Calculated properties

Compound; Space group; System; Theory; Remark; Result; lab value
LaCu2Ga5; Immm, No. 71; -; r2SCAN with the coupling to phonons; -; Sommerfeld coefficient γ in r2SCAN, with any correction for spin-orbit coupling 6.97 mJ/(mol K²); -
orthorhombic vanadium pentoxide; Pmmn, No. 59; -; r2SCAN+U; without LO-TO splitting; highest zone-center phonon 1054 cm-1; highest zone-centre phonon 992 cm⁻¹ (Raman spectroscopy)
Sc8CoCu2; C2/m, No. 12; -; r2SCAN; -; "largest atomic moment 1.14 μB; magnetisation 0.04 T; size of the spin polarisation at Fermi level 56 %; lead of parallel spins over the best other order 15 meV per magnetic atom"; -
Y2MnSi2; C2/m, No. 12; -; r2SCAN; -; volume 20.2 Å³/atom; -
CaNbO3; Pnma; -; Meep, on r2SCAN; -; "wire-grid extinction ratio at 365 nm 1.9 dB; wire-grid transmittance at 365 nm 89 %"; -
Pr3NiGa; Pmc21, No. 26; -; r2SCAN; -; "density 6.91 g/cm³; energy above competing phases 46 meV/atom; states at Fermi level 1.10 per eV per atom"; -
In3AlO6; R3, No. 146; carriers: holes; full matrix elements in PBEsol, on HSE06's bands; -; hole mobility from full matrix elements 6.1 cm²/(V s); -
TaCoP(013) surface; Pnma, No. 62; -; r2SCAN; -; work function 4.31 eV; -
NiTi2O5; C2/c, No. 15; -; r2SCAN+U; -; "largest atomic moment 1.69 μB; magnetisation 0.00 T; lead of parallel spins over the best other order -3 meV per magnetic atom"; -
Ta2Co6B(111) surface; Fm-3m, No. 225; -; r2SCAN; -; surface energy 2.61 J/m2; -
LaMoO3; Pnma; temperature: 300, grain: 20, mass of: La, mass: 88.9; Boltzmann equation in r2SCAN+U+rVV10, with La's mass set to 88.9; without scattering by spins; "mean lattice thermal conductivity at 300 K by the Boltzmann equation in r2SCAN+U, with one element's mass changed 5.80 W/(m K); lattice thermal conductivity in its best direction at 300 K by the Boltzmann equation in r2SCAN+U, with one element's mass changed 5.96 W/(m K); lattice thermal conductivity in its worst direction at 300 K by the Boltzmann equation in r2SCAN+U, with one element's mass changed 5.51 W/(m K); ratio of the best direction's lattice thermal conductivity to the worst's at 300 K by the Boltzmann equation in r2SCAN+U, with one element's mass changed 1.08; mean lattice thermal conductivity with one isotope of each element at 300 K by the Boltzmann equation in r2SCAN+U, with one element's mass changed 5.85 W/(m K); lattice thermal conductivity along a at 300 K by the Boltzmann equation in r2SCAN+U, with one element's mass changed 5.92 W/(m K)"; -
MgZnTeSe; P3m1; temperature: 300; Boltzmann equation in r2SCAN; -; "mean lattice thermal conductivity at 300 K by the Boltzmann equation in r2SCAN 13.28 W/(m K); lattice thermal conductivity in its worst direction at 300 K by the Boltzmann equation in r2SCAN 10.92 W/(m K); ratio of the best direction's lattice thermal conductivity to the worst's at 300 K by the Boltzmann equation in r2SCAN 1.32; mean width of the phonons, as a share of their frequency, at 300 K by the Boltzmann equation in r2SCAN 0.92 %; share of the lattice thermal conductivity that is tunnelling between modes at 300 K by the Boltzmann equation in r2SCAN 0.27 %"; -
V6MoMn; P4/mmm; -; r2SCAN; -; redness a* less yellowness b* -6.5; -
CuNi3O6; R3, No. 146; -; r2SCAN; -; "transmittance of daylight through a film 10 nm thick 27 %; plasmonic quality −ε1/ε2 at 633 nm 0.00; reflectance at 633 nm 44 %; contrast of the reflectance between polarisations at 633 nm 8 points; mean ε2 of the transitions between bands from 800 to 2500 nm 20.4; mean absorption of a small sphere in water from 700 to 1350 nm 7.2 μm² per μm³"; -
LiHfS2; R3m, No. 160; -; r2SCAN+rVV10; -; volume 17.6 Å³/atom; -
Hf3Sn(10-10) surface; P63/mmc, No. 194; -; r2SCAN; -; surface energy 1.56 J/m2; -
C14 Laves phase TaFe2; -; -; r2SCAN; -; "shear modulus 103 GPa; Young's modulus 264 GPa"; Young's modulus 282 GPa (nanoindentation)
TaWB2; Amm2; -; G₀W₀@r2SCAN; -; "lifetime of electrons at 2 eV by G0W0 10.8 fs; inelastic mean free path of electrons at 2 eV by G0W0 6.3 nm; inelastic mean free path of electrons at 5 eV by G0W0 1.8 nm; lifetime of holes at 2 eV by G0W0 13.0 fs; inelastic mean free path of holes at 2 eV by G0W0 7.4 nm"; -
Sm3WO6Cl3; P63/m, No. 176; -; r2SCAN+rVV10; -; volume 14.7 Å³/atom; -
TaRhGa; P-62m, No. 189; -; r2SCAN+rVV10; -; volume 15.1 Å³/atom; -
Y2Pd7Al12; P-6, No. 174; -; linear response in LDA; -; largest Stoner factor 0.27; -
NbRhGe(101) surface; Pnma, No. 62; -; r2SCAN; -; work function 4.18 eV; -
ZrMn6GaSn5; P-6m2; -; r2SCAN; -; theoretical band gap 0.00 eV; -
HfTi2Al5; I4/mmm, No. 139; -; r2SCAN; -; formation energy -0.46 eV/atom; -